{"formula": "tetragonal La4Sn3PbO4", "sg": "I4mm", "xc": "MACE-MPA-0 (machine-learned potential)", "volume [Å³ per atom]": 23}
{"formula": "Li2AuBr", "sg": "Fm-3m", "xc": "DFT-PBEsol", "volume [Å³ per atom]": 19}
{"formula": "MgMoAu2", "sg": "P4/mmm", "xc": "DFT-r2SCAN", "volume [Å³ per atom]": 17}
{"formula": "MgZnSe2", "sg": "P3m1", "case": "-3% uniaxial strain along [0001]", "xc": "MACE-MPA-0 (machine-learned potential)", "volume [Å³ per atom]": 25}
{"formula": "orthorhombic Mg3Hf2ZrIr3In3", "sg": "Imm2", "xc": "DFT-PBEsol", "volume [Å³ per atom]": 17}
{"formula": "Sc2InGaN4", "sg": "Pm", "xc": "PBE0", "volume [Å³ per atom]": 14}
{"formula": "monoclinic YC2 (yttrium dicarbide)", "sg": "C2/m", "xc": "DFT-r2SCAN", "volume [Å³ per atom]": 13, "experimental value": "YC2 (I4/mmm): volume = 13.95 Å³/atom (diffraction)"}
{"formula": "rhombohedral ordered Mg0.5Zn0.5S0.5Se0.5", "sg": "R3m", "case": "-0.8% biaxial strain in the (10-10) plane", "xc": "DFT-PBEsol", "volume [Å³ per atom]": 22}
{"formula": "Cu3Au-type PdCu3", "xc": "DFT-r2SCAN", "volume [Å³ per atom]": 12, "experimental value": "volume = 12.56 Å³/atom (diffraction)"}
{"formula": "hexagonal palladium monotelluride", "xc": "TPSS", "volume [Å³ per atom]": 22, "experimental value": "volume = 21.17 Å³/atom (diffraction)"}
{"formula": "tetragonal CsAcF4", "sg": "P4/mmm", "xc": "DFT-r2SCAN", "volume [Å³ per atom]": 21}
{"formula": "RhAg4", "sg": "I4/m", "case": "-2.4% uniaxial strain along [001]", "xc": "MS0", "volume [Å³ per atom]": 16}